Calculated properties

| Crystal | Space group | Case | Theory | Remark | Computed minimum vertical band gap [eV] | observed |
|---|---|---|---|---|---|---|
| Ag2AlGaSe4 | I-4 | - | HSE06@PBE | - | 1.779 | - |
| Ag1 As1 S2 | R3̄, No. 148 | - | PBE+D4 | - | 1.229 | Ag1 As1 S2 (phase not stated): smallest direct gap = 2.14 eV (293 K, photoconductivity spectral maximum) |
| AgTaO3 | Pm-3m | -3% biaxial strain in the (001) plane | DFT-PBE | - | 2.086 | - |
| ordered In₀.₅Al₀.₅YN₂ | P3m1, No. 156 | - | DFT (LDA) | - | 1.265 | - |
| Li3N | P6/mmm | +0.5% uniaxial strain along [0001] | HSE06@PBE | - | 2.268 | - |
| ordered Ga₀.₈₇₅Al₀.₁₂₅N | Cm, No. 8 | - | DFT-r2SCAN | - | 2.640 | - |
| In2GaAlO6 | P-6m2 | -1.6% uniaxial strain along [0001] | HSE06@PBE | - | 3.526 | - |
| Al1 Ga1 O3 | I4/mcm, No. 140 | under 16 GPa pressure | RPBE | - | 0.712 | Al1 Ga1 O3 (alloy, R-3c): band gap = 6.45 eV (film, XPS energy-loss onset) |
| Ce2 O6 Sn1 | P3̄m1, No. 164 | - | BLYP+U | - | 1.812 | - |
| Ge5Si3 | P3m1 | -1.2% biaxial strain in the (0001) plane | DFT-r2SCAN | - | 0.851 | - |
| Al1 In3 N6 Sc2 | P1, No. 1 | ε_biax = +1.5% in the (010) plane | DFT-PBE | - | 1.602 | - |
| ScAuF4 | R-3m | - | DFT-PBE | - | 0.730 | - |
| Cd5MgS3Se3 | P3m1 | - | PBE+rVV10L | - | 0.740 | - |
| PbSnTe2 | R-3m | - | DFT-PBE | - | 0.433 | - |
| Ruddlesden-Popper Ba2ZrO4 | I4/mmm | - | WC | - | 3.109 | - |
| ordered AlP₀.₅Sb₀.₅ | R3m, No. 160 | - | DFT-PBE | - | 0.457 | - |
| Bi1 Sb5 Se9 | - | nanosheet | DFT-PBE | - | 0.757 | - |
| PbF2 | P212121 | - | B3LYP | - | 6.048 | PbF2 (cubic, Fm-3m): band gap = 5.0 eV |
| ordered In₀.₅Ga₀.₅P₀.₅As₀.₅ | P3m1, No. 156 | [0001] axis strained uniaxially by -1% | DFT-PBEsol | doubtful: the gap is so narrow that the bands may be crossed or inverted | 0.118 | - |
| wurtzite AlN | P63mc | -0.8% biaxial strain in the (10-10) plane | DFT-PBEsol | - | 4.434 | unstrained AlN (2H, P63mc): band gap = 6.2 eV (300 K) |
| Cu1 Rb1 Te1 | P4/nmm, No. 129 | ε_biax = +1% in the (001) plane, all other strains zero | DFT-PBE | - | 0.544 | - |
| Al3 O12 Y5 | P1̄, No. 2 | lattice fixed to that of Al₃In₅O₁₂ | DFT-PBE | - | 5.386 | - |
| Ba4 O12 Sn1 Zr3 | P4/mmm, No. 123 | ε_biax = -1% in the (001) plane | PBE0@PBE | - | 5.534 | - |
| ordered ScSbSe₀.₅S₁.₅Te | - | nanosheet | DFT-HSE06 | - | 1.940 | - |
| SnSiC2 | P3m1 | - | DFT-PBE | - | 1.603 | - |
| Ge-III | - | - | LDA (VWN) | - | 0.181 | - |
| 2H-WSe2 | P63/mmc | - | r2SCAN+rVV10 | - | 1.599 | smallest direct gap = 1.78 eV (2H, single crystal, 117 K, A exciton series limit, n = 2 to 5, thickness above 200 nm, exciton absorption series) |
| Hf1 O9 Sn2 Sr3 | P4/mmm, No. 123 | - | HSE06@PBE | - | 4.067 | - |
| F4 Li1 Mg1 Rb1 | P4/mmm, No. 123 | under 8 GPa pressure | GW (G0W0@PBE) | - | 9.689 | - |
| ordered In₀.₂₅Sc₀.₅Al₀.₂₅N | P4̄m2, No. 115 | ε_biax = +1.5% in the (001) plane | DFT-PBEsol | - | 1.812 | - |
| zinc-blende SiC | - | - | GFN1-xTB (tight binding) | - | 3.830 | smallest direct gap = 6.0 eV (cubic, 300 K) |
| MgSiO₃ ilmenite | - | ε_biax = +3% in the (0001) plane | GW (G0W0@PBEsol) | - | 7.971 | unstrained MgSiO3 (enstatite, Pbca): band gap = 8.8 eV (300 K, normal-incidence specular reflectance) |